At the PBE level, hcp ruthenium metal (biaxial ε$_{∥}$ = +2.25%, (10$\bar{1}$0) plane) shows a min. optical phonon freq. at Γ (imag. as negative) of 180.5 1/cm.

According to r²SCAN+D3(BJ), hexagonal lanthana (space group P$\bar{3}$m1, No. 164) (ε_[0001] = +1%, uniaxial) (remark: doubtful) has a m$_{e}$* of 1.35 mₑ.

At the PBEsol level, ordered LiCl$_{0.75}$Br$_{0.25}$ (space group C2/m, No. 12) (biaxial ε$_{∥}$ = +1.5%, (001) plane) shows a theoretical band-gap energy of 5.4 eV.

According to PBE, MoHfCN (space group P3m1, No. 156) has a formation energy from the elements of -0.6 eV per atom.

At the r²SCAN level, an isolated sheet of cadmium(II) chloride (CdCl$_{2}$) shows a conduction band minimum below the vacuum level of 3.7 eV.

According to MACE-MPA-0 (machine-learned potential), Pb$_{2}$CGe (space group P6$_{3}$mc, No. 186) has a volume per atom of 25 Å^3/atom.

According to PBEsol, SnPdAg$_{2}$ (space group Pm, No. 6) (ε_[001] = -3%, uniaxial) has a mean density of states in a window of roughly ±0.2 eV centred on E$_{F}$ of 0.346 states/eV per atom, a strain-induced change in total energy of 5.000 meV/atom and a longitudinal stress in uniaxial tension (+) or compression (−) of -3.447 GPa.

At the PBEsol level, Ge$_{3}$Si$_{2}$C (space group P3m1, No. 156) (biaxial ε$_{∥}$ = +2%, (11$\bar{2}$0) plane) shows a volume per atom of 19 Å^3/atom.

At the PBEsol level, FeMg$_{14}$LiO$_{16}$ (space group P4/mmm, No. 123) shows a volume per atom of 9 Å^3/atom.

According to HSEsol, an isolated sheet of NaSbSeTe (-1.2% uniaxial strain along the shortest lattice vector) has an E$_{vac}$ − E$_{VBM}$ of 4.7 eV.

At the LDA level, AlB3N2As2 (space group Pmm2) (at 6 GPa) (remark: doubtful: the gap is so narrow that the bands may be inverted) shows a m$_{e}$* of 0.41 mₑ.

According to PBEsol, Cr$_{3}$Na$_{3}$GeO$_{8}$ (space group P2/m, No. 10) (ε_[010] = +1%, uniaxial) has a m$_{e}$* of 1.05 mₑ.

According to SevenNet-l3i5 (machine-learned potential), TiY$_{3}$N$_{4}$ (space group Pm$\bar{3}$m, No. 221) has a min. optical phonon freq. at Γ (imag. as negative) of -333.0 1/cm.

According to PET-OMat-S (machine-learned potential), elpasolite Cs2LiYCl6 (space group Fm-3m) (-0.8% uniaxial strain along [001]) has a strain-induced change in total energy of 0.072 meV/atom and a longitudinal stress in uniaxial tension (+) or compression (−) of -0.104 GPa.

At the r²SCAN+rVV10 level, BaSrPb2O6 (space group P4mm) shows a theoretical band-gap energy of 0.0 eV.

According to WC, NbWGe2 (space group Pmmm) (at 3 GPa) has a mean density of states in a window of roughly ±0.2 eV centred on E$_{F}$ of 0.582 states/eV per atom and an average band velocity magnitude at E$_{F}$ of 6.215 10⁵ m/s.

According to MACE-MPA-0+D3(BJ) (machine-learned potential), ordered In$_{0.75}$Ga$_{0.25}$N (space group P$\bar{4}$3m, No. 215) has a volume per atom of 15 Å^3/atom.

According to PBE0@PBE, scheelite hafnium germanate (under an applied pressure of 10 GPa) has a theoretical band-gap energy of 7.3 eV.

At the GFN1-xTB (tight binding) level, GeSi$_{2}$C$_{2}$ (space group R3m, No. 160) (under an applied pressure of 6 GPa) shows a volume per atom of 13 Å^3/atom.

According to LAK, TiO2 (space group P42/nmc) (on the lattice of HfO2) has a theoretical minimum direct band gap of 2.563 eV. When unstrained TiO2 (anatase, I41/amd) is measured, the smallest direct gap is 3.5 eV.

At the PBE level, Sn2HfZrO6 (space group Fm-3m) (on the lattice of Sn2HfTiO6) shows a theoretical minimum direct band gap of 1.678 eV.

At the HSE06@PBE level, cubic perovskite rubidium zinc fluoride (space group Pm$\bar{3}$m, No. 221) (biaxial ε$_{∥}$ = +1.5%, (111) plane) shows a theoretical band-gap energy of 6.0 eV.

At the PBEsol level, PbZrSrBaO$_{6}$ (space group Pmm2, No. 25) (remark: doubtful: it includes the strain energy of another functional's geometry) shows a formation energy from the elements of -2.6 eV per atom.

According to LDA, an isolated sheet of Sc$_{2}$SnTe$_{4}$ has a theoretical minimum direct band gap of 0.945 eV.

At the PET-OMAD-S (machine-learned potential) level, ZnSnO3 (space group R3c) (+0.75% uniaxial strain along [0001]) shows a strain-induced change in total energy of 0.346 meV/atom and a longitudinal stress in uniaxial tension (+) or compression (−) of 1.296 GPa.

According to PBEsol, Ti$_{4}$CN (space group I$\bar{4}$m2, No. 119) (biaxial ε$_{∥}$ = -1%, (001) plane) has a volume per atom of 12 Å^3/atom.

According to PBEsol, TaNb2N3 (space group P21/m) (-2% uniaxial strain along [001]) has a volume per atom of 10 Å^3/atom.

According to MACE-MPA-0 (machine-learned potential), AgCoSi$_{2}$ (space group Pmn2$_{1}$, No. 31) (remark: without LO-TO splitting) has an ω$_{max}$(Γ) of 346 1/cm.

According to MACE-MPA-0 (machine-learned potential), Hg$_{3}$TlO$_{2}$ (space group Pmma, No. 51) (remark: doubtful: it relaxed to a cell whose proportions differ from the given one's by over 8%) has a volume per atom of 23 Å^3/atom.

At the PET-MAD-S 1.6 (machine-learned potential) level, TiGe2 (space group I4/mmm) shows a volume per atom of 16 Å^3/atom. Measurements on TiGe2 (Fddd) find a volume of 15.97 Å³/atom (diffraction).

According to SCAN, PbLi$_{3}$ (space group Fm$\bar{3}$m, No. 225) has a mean density of states in a window of roughly ±0.2 eV centred on E$_{F}$ of 0.307 states/eV per atom and an average band velocity magnitude at E$_{F}$ of 8.683 10⁵ m/s.

According to PBEsol, GaIn$_{2}$N$_{3}$ (space group I$\bar{4}$m2, No. 119) has a volume per atom of 14 Å^3/atom.